formula; space group; system; method; remark; result; expt.
tetragonal Ba5Sr4; I4/mmm; neutral H_i defect, 27-atom supercell, Ba-rich conditions; PET-OMat-S (machine-learned potential); -; defect formation enthalpy ΔH_f -0.59 eV; -
monoclinic Ba2CaMoO6; C2/m; -; HSE06; -; calculated minimum vertical band gap 3.601 eV; -
orthorhombic Fe2Pt3Al(010) surface; Cmmm; t_film = 5.8 Å; HISS; doubtful: it includes the strain energy of another functional's geometry; surface energy 1.93 J/m^2; -
rhombohedral Ti2AlN; R3m; neutral V_Ti defect (site 1 of 2), 28 atoms/cell; r2SCAN; -; DOS near E_F (about ±0.4 eV) 0.437 states/eV per atom; -
monoclinic Ga6P4AsSb; Pm; neutral Sb_Ga defect (site 1 of 6), 24-site supercell, all Δμ = 0 relative to the elemental phases; r2SCAN; doubtful; defect formation enthalpy ΔH_f 2.91 eV; -
perite PbBiO2Cl(110) surface; -; t_film = 15.3 Å; HSE06; -; ionization potential 5.97 eV; -
PbCd7S8; Amm2; neutral Cd vacancy (site 3 of 4), 32-atom cell; HSE06; -; "calculated largest energy gap near the Fermi level 0.831 eV; calculated E_LUMO − E_HOMO 0.227 eV; total spin magnetic moment of the cell 0.000 Bohr magnetons; maximum site-projected spin moment 0.000 Bohr magnetons"; -
cubic Nb2MoCo(110) surface; Fm-3m; t_film = 8.8 Å; PBEsol; -; net magnetization 0.14 μB/atom; -
monoclinic Cs2Tl3Cl5; C2/m; -; HSEsol; -; calculated minimum vertical band gap 3.887 eV; -
rutile GeO2; P42/mnm; Nb substituting for Ge, 1 in 8; r2SCAN; -; substitution energy E_sub -2.09 eV; -
HfRh4Ga3; P4/mmm; Si substituting for Ga (site 2 of 3), 1 in 12; PET-OMat-S (machine-learned potential); -; substitution energy E_sub 0.19 eV; -
trigonal CdZn5SSe5; P3m1; Ga_Zn defect (site 1 of 5), on 1 of 15 sublattice sites; SOGGA; -; substitution energy E_sub 1.27 eV; -
rhombohedral KIrS2; R-3m; neutral S_i defect, 28 atoms/cell; GW (G0W0@r2SCAN); -; "calculated largest energy gap near the Fermi level 2.208 eV; calculated E_LUMO − E_HOMO 2.208 eV"; -
hexagonal CaNi3Si2; P6/mmm; Sr_Ca defect, on 1 of 6 sublattice sites; r2SCAN+rVV10; -; substitution energy E_sub 0.66 eV; -
trigonal Mg6SeS2Te3; P31m; -; r2SCAN; -; "Voigt–Reuss–Hill shear modulus 16.07 GPa; modulus of elasticity (Hill average) 43.05 GPa; enthalpy of mixing ΔH_mix from the P3m1 end members Mg2SeTe and Mg2STe -1.133 meV atom⁻¹; Poisson's ratio (Hill) 0.339; longitudinal wave velocity of the polycrystalline aggregate 4.494 km/s; polycrystalline transverse sound velocity 2.216 km/s"; -
orthorhombic Ta2W3Al6; Amm2; -; PBEsol; -; calculated E_g 0.00 eV; -
monoclinic K2MoO3S; C2/m; neutral V_S defect, 28 atoms/cell; HSE06; -; "average outward displacement of the defect's nearest neighbors 0.182 Å; maximum atomic displacement in the host lattice 0.322 Å"; -
hexagonal Y6RuGa2; P-62m; -; PBEsol; -; E_form -0.41 eV atom⁻¹; -
cubic TiCoPdGa; F-43m; Hg_Ga defect, on 1 of 8 sublattice sites; PBEsol; doubtful; "a 6.011 Å; mean distance between the dopant and its 8 nearest neighbours 2.710 Å; relative variation of the volume per atom 1.570 %"; -
monoclinic Ga2Al4N5As; Cm; C_N defect (site 2 of 5), on 1 of 10 sublattice sites; PBEsol; -; DOS near E_F (about ±0.4 eV) 0.025 states/eV per atom; -
AgZnVO4; -; (100)-oriented film, ca. 8 Å thick, outermost oxygen exchanged for sulfur; HISS; -; calculated E_g 3.07 eV; -
triclinic Ag3Cu3P2S8; P1; -; GW (G0W0@r2SCAN); -; "calculated largest energy gap near the Fermi level 1.821 eV; calculated E_LUMO − E_HOMO 1.821 eV"; Ag1.5Cu1.5PS4 (alloy, Pmn21): band gap = 2.37 eV (diffuse reflectance)
hexagonal CaLaNi4Ge2(11-20) surface; P-6m2; t_film = 8.1 Å; HSE06; doubtful: it includes the strain energy of another functional's geometry; surface energy 1.38 J/m^2; -
Cd8S3Se5; P3m1; neutral Se interstitial, 48-atom cell; HSEsol; -; "calculated largest energy gap near the Fermi level 1.401 eV; calculated E_LUMO − E_HOMO 1.401 eV"; -
Hf2AlGe4; P-4m2; -; PET-OMat-S (machine-learned potential); -; "elastic stiffness constant C44 57.29 GPa; Poisson's ratio (Hill) 0.278"; -
ZrNb3N4; P-6m2; P substituting for N (next to 6 Nb), 1 in 16; LDA; doubtful: it includes the strain energy of another functional's geometry; substitution energy E_sub 3.63 eV; -
D019 MoCo3; P63/mmc; Sb_Co defect, on 1 of 18 sublattice sites; HSE06; -; "DOS near E_F (about ±0.4 eV) 0.401 states/eV per atom; spin polarization around the Fermi energy 12.59 %; total spin magnetic moment of the cell 35.87 Bohr magnetons; maximum site-projected spin moment 2.254 Bohr magnetons"; -
orthorhombic IrCu7; Pmmm; -; PBEsol; -; "ρ_calc 11.25 g/cm³; average nearest-neighbor distance 2.502 Å; mean interatomic distance between iridium and its 12 nearest neighbouring atoms 2.595 Å"; -
tetragonal Hf3FePt12; P4/mmm; neutral V_Hf defect (site 2 of 2), 32 atoms/cell; PBEsol; -; "DOS near E_F (about ±0.4 eV) 0.641 states/eV per atom; spin polarization around the Fermi energy -8.52 %; total spin magnetic moment of the cell 9.358 Bohr magnetons; maximum site-projected spin moment 3.447 Bohr magnetons"; -
cubic Ca6VS8; Fm-3m; -; PBEsol; -; E_form -1.88 eV atom⁻¹; -
rhombohedral Pt3Pd5; R-3m; neutral Pt_Pd defect (site 1 of 3), 32-atom supercell, Pt-rich conditions; r2SCAN+SOC; doubtful: it includes the strain energy of another functional's geometry; defect formation enthalpy ΔH_f -0.05 eV; -
hexagonal Ti2Si3; P63/mmc; neutral V_Si defect (7-fold site), 40 atoms/cell; r2SCAN; -; DOS near E_F (about ±0.4 eV) 0.533 states/eV per atom; -